β-Fe2PO5 (I41/amd) by PBEsol → near-Fermi-level density of states (DOS, window half-width ≈ 0.4 eV) 0.295 states/eV per atom, maximum local spin moment 3.699 Bohr magnetons; vs experiment: Fe2PO5 (Pnma): ordered moment 4.22 μB (for Fe, the larger of two iron sites, at 12.1 K)
MnSe2 (Pa-3) by PBE → near-Fermi-level density of states (DOS, window half-width ≈ 0.4 eV) 0.660 states/eV per atom, near-EF spin polarization -87.84 %, maximum local spin moment 1.144 Bohr magnetons; vs experiment: MnSe2 (cubic, Pa-3): ordered moment 5 μB (for Mn, 4.2 K)
Co2Al13Sn (Amm2) by PBEsol → near-Fermi-level density of states (DOS, window half-width ≈ 0.4 eV) 0.524 states/eV per atom
VO2 (I4/mmm), +1% biaxial strain in the (100) plane, other dimensions held by PBEsol → near-Fermi-level density of states (DOS, window half-width ≈ 0.4 eV) 0.513 states/eV per atom, near-EF spin polarization 48.52 %, maximum local spin moment 0.726 Bohr magnetons, total energy per atom referenced to zero strain 2.529 meV per atom, mean in-plane stress σ∥ (positive = tensile) 1.853 GPa
MnCoNi2 (Pmmm), +1% biaxial strain in the (010) plane by PBEsol → near-Fermi-level density of states (DOS, window half-width ≈ 0.4 eV) 1.272 states/eV per atom, maximum local spin moment 2.899 Bohr magnetons, total energy per atom referenced to zero strain 1.564 meV per atom, mean in-plane stress σ∥ (positive = tensile) 2.397 GPa
Ti2Fe3Ga (P63/mmc), on the lattice of Zr2Fe3Ga by PBEsol (remark: doubtful) → near-Fermi-level density of states (DOS, window half-width ≈ 0.4 eV) 0.823 states/eV per atom, near-EF spin polarization -4.16 %, maximum local spin moment 1.868 Bohr magnetons
Fe2As (P4/nmm) by LDA → near-Fermi-level density of states (DOS, window half-width ≈ 0.4 eV) 1.074 states/eV per atom, maximum local spin moment 1.694 Bohr magnetons; vs experiment: ordered moment 2.05 μB (Cu2Sb type, for Fe, M(II) site)
Sb10Te3 (R-3m), -1.5% biaxial strain in the (0001) plane by PBEsol → near-Fermi-level density of states (DOS, window half-width ≈ 0.4 eV) 0.221 states/eV per atom, total energy per atom referenced to zero strain 3.670 meV per atom, mean in-plane stress σ∥ (positive = tensile) -1.195 GPa